DFT results

According to MACE-MPA-0 (machine-learned potential), Zn2CdMgO4 in P3m1 has a volume per atom of 13.4 A^3/atom.

According to GGA-PBEsol, InBAlN3 in P21 has a volume per atom of 9.9 A^3/atom.

At the GGA-PBEsol level, Mn5O8 in C2/m (remark: doubtful: this method may have relaxed the cell to another structure than the given one) shows a volume per atom of 10.0 A^3/atom. Experimentally, it has a volume of 10.42 Å³/atom (diffraction).

At the EAM (force field) level, Ni2Pd3Co in C2/m (-1.5% [001] uniaxial strain) shows a volume per atom of 13.1 A^3/atom.

According to GGA-PBEsol, LiTiWO5 in Amm2 (-1.5% uniaxial strain along [001]) has a volume per atom of 11.5 A^3/atom.

At the PET-OMat-S (machine-learned potential) level, NiFe7 in C2/m (-1% equibiaxial strain in (001)) shows a volume per atom of 11.3 A^3/atom.

According to GGA-PBEsol, B2 CoFe in Pm-3m (at 4.5 GPa) has a volume per atom of 10.9 A^3/atom. In experiments on CoFe (Pm-3m) at ambient pressure, the volume is 11.66 Å³/atom (diffraction).

According to GGA-PBE, PtCo2Fe3 in P2/m (-0.75% equibiaxial strain in (001)) has a volume per atom of 12.3 A^3/atom.

According to MACE-MPA-0 (machine-learned potential), RuMoGe2Si2 in Amm2 has a volume per atom of 14.0 A^3/atom.

At the DFT-LDA level, tetragonal SiS2 (+1.5% equibiaxial strain in (001)) shows a volume per atom of 21.0 A^3/atom. Experiment gives unstrained SiS2 (I-42d) a volume of 21.34 Å³/atom (diffraction).

According to r2SCAN meta-GGA, Al3Zr4C6 in P63/mmc (-1% [11-20] uniaxial strain) has a volume per atom of 12.3 A^3/atom.

At the GGA-PBEsol level, Mo2CdCaO8 in I-4 (+0.5% equibiaxial strain in (100)) shows a volume per atom of 12.5 A^3/atom.